HSE06 hybrid DFT run on VGe₃S₈ in Immm (remark: not the ground state; doubtful) finished: formation energy = -0.20 eV/atom
SevenNet-l3i5 (machine-learned potential) run on Ca2Mn3AgGe4 in C222 finished: bulk modulus = 60 GPa
r2SCAN meta-GGA run on ZnIn₂GeN₄ in I4̄2m (remark: without LO-TO splitting) finished: highest zone-center phonon frequency = 698 cm-1
rVV10 run on Mo₃S₅Te in Cm finished: volume = 19.9 Å³/atom
DFT-LDA run on kesterite Ag₂ZnSiS₄, uniaxially strained by +1.6% along [110] finished: calculated smallest direct gap = 1.549 eV; vs experiment: unstrained Ag2ZnSiS4 (monoclinic, Pc): band gap = 3.28 eV (direct)
HSEsol+SOC run on YZrIr₂Al in I4̄m2, uniaxially strained by -1.2% along [001] finished: density of states within about 0.2 eV of the Fermi level = 0.510 states/eV per atom, energy relative to the unstrained cell = 1.434 meV/atom, uniaxial stress, positive in tension = -1.732 GPa
r2SCAN meta-GGA run on calcium diantimonide in P2₁/m finished: formation energy = -0.72 eV/atom
SCAN+rVV10 run on cubic BaFeO3 in Pm-3m finished: net magnetic moment = 0.80 μB/atom; vs experiment: saturation moment per atom = 0.7 μB (cubic perovskite, powder, in a saturating field, magnetisation)
r2SCAN meta-GGA run on Ca3SbCl3 in Pm-3m finished: formation energy = -2.16 eV/atom
r2SCAN meta-GGA run on MgMoSe₄ in P2/c finished: lowest optical phonon at the zone centre (negative if imaginary) = 30.49 cm⁻¹
GGA-PBEsol run on RbScSe₂ in R3̄m finished: volume = 26.7 Å³/atom
r2SCAN meta-GGA run on TaFe₂In in Fm3̄m finished: density = 12.07 g/cm³, mean distance to the nearest neighbour = 2.631 Å, lattice constant a = 6.075 Å, mean distance from the Fe site to its 8 nearest neighbours = 2.631 Å